DFT results

Cd2AgAlTe4 in I-42m, No. 121 | PBEsol | volume 32.0 Å³/atom
Hf2WPd in Cmmm, No. 65 | PET-MAD-S 1.6 (machine-learned potential) | volume 18.1 Å³/atom
Ba2HfZrP4 in P2/m | BEEF-vdW | volume 24.8 Å³/atom
D022 VAl3, +0.5% biaxial strain in the (110) plane | HSE06 | volume 14.5 Å³/atom
GaAl3N3As in P3m1, No. 156, -2.4% biaxial strain in the (0001) plane | PBEsol | volume 12.7 Å³/atom
PtPd in Pmmn, No. 59 | SCAN | volume 14.7 Å³/atom
Cs2SrSn2S4 in C2/m, No. 12 | r²SCAN | volume 32.6 Å³/atom
half-Heusler NbIrGe | rSCAN | volume 17.8 Å³/atom [measured: NbIrGe (Pnma): volume = 15.52 Å³/atom (diffraction)]
Nb4Ni in C2/m, No. 12 | r²SCAN | volume 16.5 Å³/atom
Cs3AgO2 in Ibam, No. 72 | vdW-DF-cx | volume 27.5 Å³/atom
Mg2Hg3S4Te in R3m, No. 160 | BLYP+D3 | volume 27.0 Å³/atom
TiMo3S5Te3 in P3m1, No. 156 | HSE06+D3(BJ) | volume 19.1 Å³/atom
CaSc2Te3 in P-3m1 | LDA | volume 25.6 Å³/atom
NbIr3 in Pm-3m, No. 221, +2% uniaxial strain along [110] | PBEsol | volume 14.8 Å³/atom [measured: unstrained NbIr3 (Pm-3m): volume = 14.75 Å³/atom (diffraction)]
CaGaTaO5 in C2/c | PBEsol | volume 12.9 Å³/atom
orthorhombic WP2, +2% biaxial strain in the (001) plane | r2SCAN+SOC | volume 15.2 Å³/atom [measured: unstrained WP2 (Cmc21): volume = 14.64 Å³/atom (diffraction)]
GeNb3C3Sn in R3m, No. 160 | PET-OMAD-S (machine-learned potential) | volume 16.1 Å³/atom
SrNiRuGe2 in I-4m2, No. 119, +1.5% biaxial strain in the (001) plane | PBEsol | volume 18.2 Å³/atom
BeCdO2 in I-42d, No. 122, +2% uniaxial strain along [100] | r²SCAN | volume 10.5 Å³/atom
La3Y2LuSb3Bi3 in Cm, No. 8 | r²SCAN | volume 33.0 Å³/atom
TaNiCo4 in F-43m, No. 216 | TM | volume 11.6 Å³/atom
MgCu2SnOSe3 in Cm | r²SCAN | volume 20.6 Å³/atom
HfSn2S4Se2 in P-3m1, No. 164 | rVV10 | volume 24.5 Å³/atom
MoS2 in R-3m | vdW-DF | volume 19.9 Å³/atom [measured: MoS2 (R3m): volume = 17.68 Å³/atom (diffraction)]
antiperovskite Gd3AlC | HSEsol | volume 23.7 Å³/atom
Sc2Ga3AlN6 in Cmmm, No. 65 | HSE06 | volume 9.9 Å³/atom
Ca4N2HCl in R-3m, No. 166 | r²SCAN | volume 17.4 Å³/atom
Cs2TaSBr5 in I4mm, No. 107 | r²SCAN | volume 35.2 Å³/atom
VWN2 in Pmm2 | PBEsol | volume 9.3 Å³/atom
CaCdCu4 in F-43m, No. 216 | PBEsol | volume 15.0 Å³/atom
Ge3Si in Pmma, No. 51, -1.5% biaxial strain in the (010) plane | rSCAN | volume 21.7 Å³/atom
K2FeGeTe4 in I-42m, No. 121, -1% uniaxial strain along [001] | HSE06 (remark: doubtful: the cell isn't fully relaxed) | volume 33.2 Å³/atom